Simulation summary

| formula | space group | functional | volume [Å^3/atom] | experimental value |
|---|---|---|---|---|
| Mg2 O2 S3 Zn3 | P1, #1 | r2SCAN+D3(BJ)-ATM | 16.3 | - |
| Mn4FeNi5 | P4/mmm | DFT-r2SCAN | 12.2 | - |
| Ga2BiSb | P-4m2 | DFT-PBEsol | 30.1 | - |
| Au3 Cs1 Se2 | C2/m, #12 | GAM | 36.7 | Au3 Cs1 Se2 (P-3m1): volume 29.64 Å³/atom (diffraction) |
| Sr2CuGe2O7 | P-421m | PET-OMat-S (machine-learned potential) | 15.5 | - |
| orthorhombic CsPbBr$_{3}$ | - | DFT-r2SCAN | 38.5 | volume 39.83 Å³/atom (diffraction) |
| Al2 Ga1 Rh1 Sc3 Sn2 | Amm2, #38 | PET-OMat-S (machine-learned potential) | 19.9 | - |
| Na4TlI5 | Immm | PET-MAD-S 1.6+D3(BJ) (machine-learned potential) | 34.3 | - |
| Ag1 Sc1 Se2 | P2$_{1}$2$_{1}$2$_{1}$, #19 | CHGNet 0.3.0 (machine-learned potential) | 22.9 | - |
| Al3 Cu2 Ni1 Zr3 | P-62m, #189 | MACE-MPA-0 (machine-learned potential) | 16.4 | - |
| As2 Ge2 Hg1 P2 Zn1 | P1, #1 | DFT-PBEsol | 22.3 | - |
| Cd2 Hg3 S3 Se2 | Cm, #8 | DFT-PBEsol | 26.6 | - |
| Fe8 Ga3 In1 Ni2 | Pm, #6 | DFT-PBEsol | 11.9 | - |
| Ag3 Sb1 | P6$_{3}$/mmc, #194 | DFT-r2SCAN | 19.4 | Ag3 Sb1 (Pmm2): volume 18.69 Å³/atom (diffraction) |
| Ge1 In1 La3 | Fmmm, #69 | PET-MAD-S 1.6 (machine-learned potential) | 29.6 | - |
| Zr2SeTe3 | Pm | rev-vdW-DF2 | 28.8 | - |
| Co5 Cu3 Ni4 | Cm, #8 | DFT-r2SCAN | 10.9 | - |
| Ag3 In2 Sc1 | P4/mmm, #123 | DFT-PBEsol | 19.6 | - |
| S | C2/c, #15 | rev-vdW-DF2 | 24.1 | volume 25.31 Å³/atom (163 K, diffraction) |
| Si2 Sn2 Ti6 Zr1 | R3m, #160 | DFT-PBEsol | 17.2 | - |
| Co1 Pd2 | Immm, #71 | DFT-PBEsol | 13.4 | - |
| Co1 Cr1 V2 | P4/mmm, #123 | BEEF-vdW | 12.2 | - |
| monoclinic GaTe | - | rev-vdW-DF2 | 30.5 | volume 29.94 Å³/atom (diffraction) |
| Co4 Ga2 Nb1 Ta1 | P4/mmm, #123 | SCAN | 12.9 | - |